Compound & Symmetry & System & Functional & Atomic volume [Å³ per atom] & experiment \\
\hline
Sn & I4/mmm & - & GGA-PBE & 39.5 & Sn (I41/amd): volume = 27.06 Å³/atom (298 K, diffraction) \\
RbTaO3 & Amm2 & - & GGA-PBE & 13.7 & RbTaO3 (C2/m): volume = 16.53 Å³/atom (diffraction) \\
W$_2$Ti$_2$C$_3$Si & P-3m1 & - & PET-OMAD-S (machine-learned potential) & 11.3 & - \\
PbCdS$_2$ & P4/mmm & pressurized to 1.5 GPa & r²SCAN & 23.0 & - \\
CrN & I4/mmm & biaxial ε$_∥$ = +2.4%, (001) plane & MACE-MPA-0 (machine-learned potential) & 9.0 & unstrained CrN (Fm-3m): volume = 8.92 Å³/atom (diffraction) \\
Ti$_6$AgAu & P4/mmm & P4/mmm ordered phase, 33% dissimilar pairs & EAM (force field) & 18.0 & - \\
La$_2$MnScO$_6$ & P4/mmm & pressurized to 3 GPa & PET-OMat-S (machine-learned potential) & 12.6 & - \\
Nb$_2$HfN$_3$ & Immm & pressurized to 3 GPa & r²SCAN & 11.0 & - \\
Al$_4$PAs$_2$Sb & Pmm2 & - & GGA-PBE & 24.3 & - \\
MgSi & Cmcm & - & r²SCAN & 18.5 & - \\
zinc-blende AlP & F-43m & biaxial ε$_∥$ = -1.2%, (110) plane & PBE+D3(BJ) & 19.9 & - \\
IrCo$_3$Si$_4$ & R3 & biaxial ε$_∥$ = -2%, (0001) plane & GGA-PBE & 11.4 & - \\